c-AsB, at 10 GPa by DFT-PBEsol (remark: without LO-TO splitting) => highest-frequency Γ mode without LO–TO splitting 738 cm^-1 [experiment: AsB (zinc blende, F-43m) at ambient pressure: highest zone-centre phonon = 697.7 cm⁻¹ (single crystal, Raman spectroscopy)]
Au, +1% biaxial strain in the (001) plane by DFT-PBEsol (remark: doubtful) => energy relative to the unstrained structure -0.482 meV per atom
TaNbN2 (P-6m2) by PET-OMat-S (machine-learned potential) => lowest Γ-point phonon frequency excluding acoustic modes (imaginary reported as negative) 170.3 cm^-1
InGaN2 (R-3m) by DFT-PBEsol => length of lattice vector a 3.134 angstrom, lattice constant c 15.43 angstrom, density ρ 8.067 g/cm³, mean nearest-neighbor separation 2.188 angstrom, smallest first-neighbour distance of indium 2.291 angstrom, maximum distance from In to its first-shell neighbors 2.291 angstrom
ScAuGe (P63mc) by DFT-PBE => mean atomic volume 19.1 Å³/atom [experiment: volume = 18.34 Å³/atom (diffraction)]
cristobalite-like BO4P, +0.5% biaxial strain in the (110) plane by MACE-MPA-0 (machine-learned potential) => energy relative to the unstrained structure 0.280 meV per atom, average in-plane normal stress (+ tensile, − compressive) 0.815 GPa
ordered PbTe0.25Se0.75 (Pm-3m) by DFT-r2SCAN => formation energy from the elements -0.61 eV per atom
Al2NP (R3m) by DFT-PBEsol => mean atomic volume 15.0 Å³/atom
B2 YZn (Pm-3m), -2% biaxial strain in the (001) plane by DFT-PBE => mean atomic volume 22.0 Å³/atom [experiment: unstrained YZn (Pm-3m): volume = 22.56 Å³/atom (diffraction)]
Cu2La (P6/mmm), on the lattice of LaGa2 by DFT-PBEsol => Debye temperature derived from elastic moduli 115.8 K
ordered Mg0.25Zn0.75Se (I-42m) by DFT-PBEsol => elastic modulus C13 50.61 GPa, elastic modulus C33 79.63 GPa, elastic modulus C44 32.91 GPa, VRH Poisson's ratio 0.326, polycrystalline longitudinal elastic wave velocity v_l 4.389 km/s, shear sound speed (polycrystalline) 2.231 km/s
AlGa2N3 (P-3m1) by rSCAN => calculated lowest direct band-gap energy E_dir 3.255 eV [experiment: AlGa2N3 (alloy, P63mc): band gap = 4.09 eV (film, photoluminescence peak)]